Simulation summary

According to DFT (LDA), the (100) surface of IrNiSi2 in Pmn21 (7.0 Å film) has a work function φ of 5.0 eV.

At the DFT-PBE level, the (110) facet of TaRuNiAl in P4mm (film 8.6 angstroms in thickness) shows a γ_surf of 1.9 J/m².

At the DFT-PBE level, Al4BAs4Sb in Cm shows a calculated max. energy gap near EF of 0.250 eV and a calculated E_gap (HOMO-LUMO) of 0.250 eV.

Experiment gives MgO (Fm-3m) an electron affinity of 1 eV. According to HSEsol, the (001) facet of B1 MgO (film 4.2 angstroms in thickness) has an electron affinity (EA) of 1.7 eV.

According to CHGNet 0.3.0 (machine-learned potential), Pb2SSe in R-3m has a volume of 29 Å3/atom.

According to SevenNet-0+D3(BJ) (machine-learned potential), ordered BiSbS1.5Te0.75Se0.75 in Pm has a volume of 27 Å3/atom.

According to vdW-DF-cx, the (010) surface of TiTa in Cmmm (18.6 Å film) (remark: doubtful: it includes the strain energy of another functional's geometry) has a γ_surf of 2.4 J/m².

According to DFT-PBE, a neutral N vacancy (V_N) (site 3 of 3) in ordered Hf0.8Zr0.2N in R-3m (periodic cell with 30 atoms) has an average outward breathing displacement of the defect's nearest neighbours of 0.047 Å and a largest host-atom relaxation distance of 0.054 Å.

According to revPBE+D3, the (100) surface of Ga2AlPAs2 in I-4m2 (7.9 Å film) has a VBM depth below vacuum of 5.0 eV.

At the DFT-PBEsol level, a Si-on-As substitution (Si_As) (site 4 of 5) in InGa5PAs5 in P3m1 (site fraction 1/15) shows a unit-cell parameter a of 4.017 Å, a cell length c of 19.79 Å, an avg. dopant–NN distance (4 neighbors) of 2.385 Å and a lattice volume change on a per-atom basis of -0.314 %.

According to rev-vdW-DF2, ordered Sn0.5Ge0.5Se0.5S0.25Te0.25 in Pm has a D_calc of 5.498 g/cm3, a ⟨dNN⟩ of 2.637 Å, a unit-cell parameter a of 4.601 Å, a length of lattice vector b of 4.049 Å, a cell length c of 11.35 Å and a lattice parameter β (conventional cell) of 90.40 deg.

At the PBE+D3(BJ) level, a sheet of InTe in P63/mmc (3 layers) shows a cleavage energy of 0.3 J/m².

According to DFT (LDA), a neutral Mo vacancy (V_Mo) in 2H-MoSe2 (molybdenum-rich, 24 atoms/cell) (remark: doubtful: it includes the strain energy of another functional's geometry) has a defect formation energy of 5.2 eV.

According to PET-MAD-S 1.6 (machine-learned potential), the (100) facet of AgAl4 in C2/m (film 12.3 angstroms in thickness) has a γ_surf of 1.0 J/m².

According to DFT-PBE, the (100) facet of SrCu2O3 in Cmmm (film 8.0 angstroms in thickness) has a γ_surf of 0.7 J/m².

At the DFT-PBE level, a N-on-O substitution (N_O) (site 2 of 6) in Ta3VO10 in Amm2 (10% N substitution) shows a net μ_spin per cell of 1 μB and a largest atomic spin magnetic moment of 0.248 μB.

According to PBE0@PBE, the (11-20) facet of RbBa2PCl2 in P-6m2 (film 6.7 angstroms in thickness) has a calculated energy gap of 1.7 eV.

According to DFT (r2SCAN), the (001) facet of LiTiO2 in I41/amd (film 6.3 angstroms in thickness) has a D(E) averaged from about 0.2 eV below to about 0.2 eV above EF of 0.248 states/eV per atom.

At the DFT (LDA) level, In2GeCl3I3 in R3m shows a volume of 29 Å3/atom.

At the PBE+D3(BJ) level, O substituting for As (6-fold site) in As2Te3 in C2/m (8.33% O) shows a unit-cell parameter a of 13.20 Å, a length of lattice vector b of 4.093 Å, a cell length c of 10.06 Å, an avg. dopant–NN distance (6 neighbors) of 2.881 Å and a lattice volume change on a per-atom basis of -2.163 %.

Measurements on YB4 (P4/mbm) find a = 7.111 Å (UB4 type, single crystal, 298 K). At the DFT (LDA) level, YB4 in P4/mbm shows a unit-cell parameter a of 7.013 Å and a cell length c of 3.960 Å.

At the SevenNet-l3i5 (machine-learned potential) level, ScNbC2 in R-3m shows a volume of 12 Å3/atom.

At the DFT-PBE level, a vanadium-on-W substitution (site 3 of 3) in ordered W0.75Mo0.25O3 in P4 (site fraction 1/6) (remark: doubtful: the moment doesn't fit the electron count, so bands are partly filled on this k-mesh) shows a net μ_spin per cell of 0.556 μB and a largest atomic spin magnetic moment of 0.083 μB.

When the (110) surface of CdTe (F-43m) is measured, the ionisation energy is 5.8 eV ((110) face). According to DFT-PBE, the (110) facet of sphalerite-type CdTe (film 13.9 angstroms in thickness) has a VBM depth below vacuum of 5.2 eV.

Experiment gives BN (F-43m) a band gap of 6.4 eV (zincblende, 300 K, indirect). At the PBE0@PBE level, BN in F-43m shows a calculated energy gap of 6.5 eV.

According to EAM (force field), the (110) facet of MoSi2-type TaNi2 (film 9.0 angstroms in thickness) has a γ_surf of 2.0 J/m².

According to GFN1-xTB (tight binding), ordered Ge0.375Si0.625 in P3m1 has a calculated max. energy gap near EF of 0.277 eV and a calculated E_gap (HOMO-LUMO) of 0.277 eV.

At the AM05 level, the (11-20) facet of ordered InP0.8As0.2 in R3m (film 4.2 angstroms in thickness) shows an electron affinity (EA) of 3.3 eV.

According to MACE-MPA-0 (machine-learned potential), neutral Al on the As site (Al_As) (site 2 of 2) in ordered Al0.5Ga0.5As0.5Sb0.5 in Pm (32-atom supercell, elemental reference states) has a defect formation energy of 1.7 eV.

According to WC, the (11-20) facet of NbVN2 in P3m1 (film 7.7 angstroms in thickness) (remark: doubtful: it includes the strain energy of another functional's geometry) has a γ_surf of 1.7 J/m².

At the SCAN level, NiClI in R3m shows a largest atomic spin magnetic moment of 1.526 μB.

According to DFT (r2SCAN), the (11-20) facet of BeCdZnSe3 in P3m1 (film 4.0 angstroms in thickness) has a γ_surf of 0.2 J/m².